Compound & Space group & observed & Method & Result \\
\hline
SrP & P$\bar{6}$m2 & SrP (P-62m): volume 28.14 Å³/atom (diffraction) & DFT (r2SCAN) & cell volume per atom 29 A^3/atom \\
InAl$_3$P$_4$ & Pmm2 & - & DFT (r2SCAN) & min. optical phonon freq. at Γ (imag. as negative) 85.15 1/cm; mean electronic dielectric constant ε$_∞$ 7.829; mean long-wavelength refractive index 2.798 \\